Simulation summary

- NaLiV2O4 [Amm2]: r2SCAN+U total magnetic moment per atom 0.00 μ_B/atom
- LuTa2B4 [Immm]: GGA-PBE total magnetic moment per atom 0.00 μ_B/atom
- Sr2Ta2O7 [Cmcm]: r2SCANh theoretical direct band gap 4.32 eV, theoretical E$_{g}$^SOC 4.28 eV, volumetric mass density 7.03 g/cc, ΔE vs. competing phases -12 meV per atom; vs measured: band gap 4.6 eV (powder), band gap 4.6 eV
- cubic VCo [Pm-3m, no. 221]: r²SCAN largest site-resolved magnetic moment 1.56 Bohr magnetons, μ_0M_s 0.95 T, absolute value of the spin polarization at E$_{F}$ 63 %, magnetic energy difference ΔE = E$_{other}$ − E$_{FM}$ (lowest-energy other order) 77.5 meV per magnetic atom
- monoclinic KMnVO$_{4}$ [P2$_{1}$/c, no. 14]: r2SCAN+U cell volume per atom 16.3 Å^3/atom; vs measured: volume 14.10 Å³/atom (293 K, diffraction)
- Rb2KTaSe4 [Fddd]: r²SCAN enthalpy of formation -1.29 eV atom⁻¹
- orthorhombic Sr$_{2}$PdH$_{4}$ [Pnma, no. 62]: r2SCANh cell volume per atom 14.4 Å^3/atom
- tetragonal CdFeS$_{2}$ [P-4m2, no. 115]: r²SCAN enthalpy of formation -0.61 eV atom⁻¹
- tetragonal LaTiSbO [P4/nmm, no. 129]: r2SCAN+rVV10 theoretical band gap 0.00 eV
- AgCuBr2 [P-4m2]: r2SCAN+rVV10 total magnetic moment per atom 0.00 μ_B/atom
- orthorhombic yttrium oxychloride [Pmmn, no. 59]: optB86b-vdW theoretical difference between the minimum direct gap and the fundamental band gap of the freestanding monolayer 0.00 eV, monolayer ionization potential 8.39 eV, vacuum potential step across an isolated monolayer 0.00 eV, theoretical bulk-to-monolayer band-gap widening 0.24 eV, net magnetic moment per unit area of a freestanding monolayer 0 μB per nm²
- tetragonal Sr$_{2}$FeOsO$_{6}$ [P4/mmm, no. 123]: r2SCAN with spin-orbit coupling in second variation magnetocrystalline anisotropy constant K (r2SCAN) 4.87 MJ/m³, MCA energy per magnetic site at the r²SCAN level 1.863 meV, r2SCAN orbital moment on the atom with the largest magnetic moment 0.015 Bohr magnetons
- delafossite silver aluminate [R-3m, no. 166]: r²SCAN cell volume per atom 11.0 Å^3/atom; vs measured: AgAlO2 (P63/mmc): volume 11.09 Å³/atom (diffraction)
- orthorhombic NbCuGa [Amm2, no. 38]: r²SCAN theoretical band gap 0.00 eV
- CdGaAlTe4 [Pc]: HSE theoretical direct band gap 2.36 eV
- orthorhombic Co$_{3}$CrO$_{4}$(OH)$_{4}$ [P2$_{1}$2$_{1}$2$_{1}$, no. 19]: r2SCAN+rVV10 cell volume per atom 6.9 Å^3/atom